First-principles data

orthorhombic Al$_2$In$_2$PSb$_3$ (space group #25)
functional: SevenNet-l3i5 (machine-learned potential)
remark: without LO-TO splitting
highest optical phonon frequency at Γ: 336 cm^-1

LiZnP (space group F-43m), -0.5% uniaxial strain along [001]
functional: PBEsol
total (electronic + ionic) dielectric constant: 15.0
experiment: unstrained LiZnP (zincblende, F-43m): static permittivity = 9.6

tetragonal Ni$_3$PtCo$_3$W (space group #115)
functional: MACE-MPA-0 (machine-learned potential)
average volume per atom: 12.0 Å³/atom

ScAlN2 (space group P4/mmm)
functional: PBE
bulk modulus: 212 GPa

trigonal ZnSiN$_2$ (space group #156)
functional: GW (G0W0@PBE)
theoretical VBM–CBM gap: 1.74 eV

tetragonal Cd$_3$SSe$_2$ (space group #119)
functional: LDA
theoretical lowest direct band-gap energy E$_{dir}$: 0.348 eV

orthorhombic NbFePb$_2$O$_6$ (space group #25), ferromagnetic (010) planes stacked antiferromagnetically
functional: PBEsol+U
net spin moment: 0.00 Bohr magnetons per atom

tetragonal Pd$_3$Ni$_5$ (space group #139)
functional: PBE
mean density of states in a window of roughly ±0.2 eV centred on E$_F$: 1.658 states/eV per atom
spin polarisation near the Fermi level: -80.59 %
largest on-site spin moment: 0.855 μ_B

hexagonal ZnHgS$_2$ (space group #186)
functional: PBE
elastic stiffness c13: 39.24 GPa
elastic stiffness c33: 111.1 GPa
elastic stiffness c44: 19.97 GPa
ν$_H$: 0.332
polycrystalline longitudinal sound velocity: 3.846 km/s
S-wave velocity of the polycrystalline material: 1.928 km/s

trigonal GaInN$_2$ (space group #156), pressurized to 8 GPa
functional: vdW-DF-C09
remark: without LO-TO splitting
highest optical phonon frequency at Γ: 683 cm^-1

orthorhombic Hf$_2$PbBaO$_6$ (space group #38)
functional: PBE
ρ: 8.916 g/cm3

tetragonal CuCs$_2$O$_2$ (space group #139)
functional: PBEsol
average volume per atom: 25.1 Å³/atom
experiment: volume = 23.03 Å³/atom (diffraction)